CaMgAg5 [I-4m2] by r²SCAN -> volume 19.8 Å³ per atom
intermetallic CsPt₂Bi₂ [#194] by r²SCAN -> volume 29.9 Å³ per atom
ThGaAl [P-6m2] by r2SCAN+rVV10 -> volume 22.5 Å³ per atom
KAgTe2 [P4/mbm] by r2SCAN+rVV10 -> volume 32.8 Å³ per atom
ilmenite sodium bismuthate by r²SCAN -> volume 14.3 Å³ per atom; vs observed: volume = 14.31 Å³/atom (diffraction)
intermetallic YBe₂Al₂ [#129] by r²SCAN -> volume 15.9 Å³ per atom
potassium copper arsenide (KCu₄As₂) [#166] by r²SCAN -> volume 17.8 Å³ per atom
barium tin telluride (BaSnTe₂) [#166] by r2SCAN+rVV10 -> volume 37.6 Å³ per atom
intermetallic MgIrSn₄ [#140] by r²SCAN -> volume 22.4 Å³ per atom
CdICl [#156] by r2SCAN+rVV10 -> volume 30.1 Å³ per atom
lithium calcium antimonide (LiCaSb) [#62] by optB86b-vdW -> volume 24.0 Å³ per atom
CsCaI3 [P63/mmc] by r2SCAN+rVV10 -> volume 44.9 Å³ per atom